Computed values

CdPb3Se2Te2 in #166 / rev-vdW-DF2 / hole mass (harmonic mean over directions) 0.305 m_e
Mg-Au-In compound Mg2AuIn in #65 / GGA-PBEsol / density of states within about 0.2 eV of the Fermi level 0.287 states/eV per atom / mean Fermi velocity 10.56 10⁵ m/s / Drude plasma energy (mean over directions) 8.210 eV / resistivity times mean free path, ρλ (mean over directions) 9.425 10⁻¹⁶ Ω m²
Co2AsPO8 in P-1 / r²SCAN+rVV10 (remark: doubtful) / hole mass (harmonic mean over directions) 4.539 m_e
BaSiF6 in #225, +3% biaxial strain in the (001) plane / PET-MAD-S 1.6 (machine-learned potential) / volume 20.7 Å³/atom; vs experiment: unstrained BaSiF6 (R-3m): volume = 13.08 Å³/atom (diffraction)